Calculated properties

Calculations on a (001)-oriented N2WY surface [Pnma, #62] (5.2 Å film) with vdW-DF yield an electron work function of 4.14 eV. With r²SCAN, we obtain for a neutral C self-interstitial in C3W4 [R-3m, #166] (28-atom cell) a greatest distance moved by any host atom of 0.157 Å. With r²SCAN, we obtain for a substitutional Ti impurity at the Nb site in C40 Ge2Nb (1 in 9) a N(E) within ~0.4 eV of EF of 0.330 states/eV per atom. With GGA-PBEsol, we obtain for a neutral missing Mg atom in MgS4Y2 [Cmc21, #36] (28-atom cell, from the pure elements) an E_f of 5.44 eV. Calculations on a substitutional Li impurity at the Ag site in Ag2Cu3Pt [Pmmm, #47] (1 in 12) with WC yield a N(E) within ~0.4 eV of EF of 0.354 states/eV per atom. Calculations on a neutral missing As atom in AgAs2CsSi [C2/m, #12] (30-atom cell, from the pure elements) with GGA-PBEsol yield an E_f of 1.79 eV. Calculations on a neutral missing S atom (site 1 of 2) in Ge4SSe3 [Pm, #6] (32-atom cell) with HSE yield a calculated max. energy gap near EF of 0.875 eV and a calculated energy separation between the highest filled and lowest empty states of 0.875 eV. As measured, GeS0.25Se0.75 (alloy, Pnma) has a band gap of 1.27 eV (nanostructure, diffuse reflectance). Calculations on Co3Fe2Ni3 [P-1, #2] with MACE-MPA-0 (machine-learned potential) yield a cell volume per atom of 11.2 Å³/atom. With r²SCAN, we obtain for N substituting for C (site 1 of 3) in ZrTi5C6 [P-3m1] (1 in 24) a cell parameter a of 3.110 Å, a lattice constant c of 15.18 Å, an average distance from the dopant site to its 6 nearest neighbors of 2.234 Å and a relative change in mean atomic volume of -0.304 %. With GGA-PBEsol, we obtain for Al5Co6Ta [Cmmm, #65] a cell parameter a of 4.066 Å, a b-axis length of 12.18 Å and a lattice constant c of 5.717 Å. With r²SCAN, we obtain for CaHfP4Y2 [P2/m, #10] a cell parameter a of 6.792 Å, a b-axis length of 3.940 Å and a lattice constant c of 6.877 Å. Calculations on the (110) surface of Nb4W5Mo [P4/mmm] (9.0 Å film) with optPBE-vdW (remark: doubtful) yield a N(E) within ~0.2 eV of EF of 0.780 states/eV per atom.